First-principles data

C₉H₃BCl₄F₂N₂ in P1̄, at 3 GPa
functional: r²SCAN+D3(BJ)
longest distance from N to its first shell of neighbours: 1.557 Å
change in volume: -15.14 %

YCu in Cmcm
functional: AM05
remark: doubtful: it includes the strain energy of another functional's geometry
energy of formation: -0.2 eV/atom
measured: YCu (Pm-3m): formation enthalpy = -39 kJ/mol

Au2AlInO4 in R-3m
functional: GGA-PBEsol
remark: without LO-TO splitting
top optical phonon: 692 cm-1

Ir3TiAl4 in P2/m
functional: PBEsol+DMFT
largest lasting moment of a d shell in the paramagnet: 0.220 μB
largest instantaneous moment of a d shell: 1.633 μB
mass enhancement of the quasiparticles: 1.115

Al₂CrTa₃C₂ in P3m1, +3% biaxial strain in the (0001) plane, other dimensions held
functional: GGA-PBEsol
density of states within about 0.2 eV of the Fermi level: 0.487 states/eV per atom
energy relative to the unstrained cell: 32.86 meV/atom
mean in-plane stress, positive in tension: 11.97 GPa

Cr₂C in Pnnm
functional: r²SCAN
energy of formation: 0.1 eV/atom

NiBaO₂ in P3₁21, spins parallel
functional: LDA+U
largest spin moment on one atom: 1.554 μB

Ni₂In₂Co in I4mm
functional: HSE12
calculated band gap: 0.0 eV

Pt₃Pd₅V₄ in C2
functional: OFR2
calculated band gap: 0.0 eV

Ce₂O₂Cl₅ in Cmmm
functional: GGA-PBEsol
energy of formation: -2.1 eV/atom

C24H15PF6O8S8 in P-1
functional: HISS+SOC
calculated smallest direct gap: 0.219 eV

Cd₃Pb₂SeTe₄ in I4mm, at 1.5 GPa
functional: r²SCAN
volume: 29 Å³/atom

chalcopyrite CuBSe₂, at 12 GPa
functional: SCAN
calculated smallest direct gap: 1.490 eV

ordered Cs₀.₅K₀.₅IO₃ in Pm, -0.75% biaxial strain in the (001) plane
functional: HSE
calculated smallest direct gap: 4.123 eV
energy relative to the unstrained cell: 0.484 meV/atom
mean in-plane stress, positive in tension: -0.393 GPa

CsCl-type ZnAg
functional: GGA-PBEsol
volume: 15 Å³/atom
measured: volume = 15.72 Å³/atom (diffraction)

Ti₅Pt₆W in Cmmm
functional: PET-OMat-S (machine-learned potential)
shear modulus (Hill average): 91.41 GPa
Young's modulus (Hill average): 237.8 GPa
Poisson's ratio (Hill average): 0.301
longitudinal speed of sound in a polycrystal: 4.753 km/s
transverse speed of sound in a polycrystal: 2.536 km/s
elastic Debye temperature: 338.2 K

TlGeTe₃ in P2₁/m
functional: HSE
remark: doubtful: it includes the strain energy of another functional's geometry
energy of formation: 0.0 eV/atom

Au₅La in P6/mmm
functional: GGA-PBEsol
calculated band gap: 0.0 eV

CFN in Imm2, at 1 GPa
functional: HSE06+D3
volume: 15 Å³/atom

BiTi₇ in I4/mmm, -3% biaxial strain in the (110) plane
functional: GGA-PBEsol
calculated band gap: 0.0 eV

Al₂GaN₂As in P3m1, +1.5% biaxial strain in the (10-10) plane, other dimensions held
functional: GGA-PBEsol
density of states within about 0.4 eV of the Fermi level: 0.154 states/eV per atom
energy relative to the unstrained cell: 5.607 meV/atom
mean in-plane stress, positive in tension: 4.273 GPa

GaNiSc₂ in P4/mmm
functional: GGA-PBEsol
energy of formation: -0.6 eV/atom

Sn7S2Se2Te3 in R-3m, +2.4% biaxial strain in the (0001) plane
functional: r²SCAN
energy relative to the unstrained cell: 7.425 meV/atom
mean in-plane stress, positive in tension: 1.715 GPa

MoSrO₄ in I4₁/amd
functional: r²SCAN
volume: 17 Å³/atom
measured: MoSrO4 (I41/a): volume = 14.64 Å³/atom (298 K, diffraction)